formula; space group; system; functional; result; lab value
anti-ThCr2Si2-type BiGd2O2; -; -2% biaxial strain in the (001) plane; HSE12s; "near-Fermi-level density of states (DOS, window half-width ≈ 0.2 eV) 0.102 states/eV per atom; spin polarization P close to the Fermi level -1.47 %; maximum atom-resolved spin moment 6.950 μ_B; energy relative to the unstrained structure 9.899 meV/atom; avg. in-plane stress (+ = tension) -3.936 GPa"; -
SiC; P4122, No. 91; -; B1WC; mean atomic volume 10.9 Å³/atom; SiC (R3m): volume 10.33 Å³/atom (diffraction)